| Compound | Symmetry | Case | Method | Remark | Average volume per atom [Å^3/atom] | expt. |
|---|---|---|---|---|---|---|
| Ta3W3N4 | P4mm | +2.25% uniaxial strain along [001] | DFT-r2SCAN | - | 11.8 | - |
| Ce3GaBr3 | Pm-3m | - | DFT-PBE | - | 31.3 | volume = 30.92 Å³/atom (293 K, diffraction) |
| NiAs-type MnSe | - | +1% biaxial strain in the (0001) plane | DFT-PBE | - | 19.3 | unstrained MnSe (P63mc): volume = 24.70 Å³/atom (diffraction) |
| SrZn2 | P6/mmm | at 3 GPa | DFT-PBEsol | - | 22.4 | SrZn2 (Imma) at ambient pressure: volume = 24.28 Å³/atom (diffraction) |
| rock-salt CrN | Fm-3m | - | MACE-MPA-0 (machine-learned potential) | not the ground state | 8.7 | volume = 8.92 Å³/atom (diffraction) |
| La2MnAlO6 | P4/mmm | at 4 GPa | SevenNet-0 (machine-learned potential) | - | 11.5 | - |
| Au3Cd | Pm-3m | - | DFT-PBE | - | 18.7 | Au3Cd (P4/mmm): volume = 17.46 Å³/atom (diffraction) |
| ScTlS2 | P63/mmc | +1.2% biaxial strain in the (10-10) plane | PET-OMat-S (machine-learned potential) | - | 23.9 | - |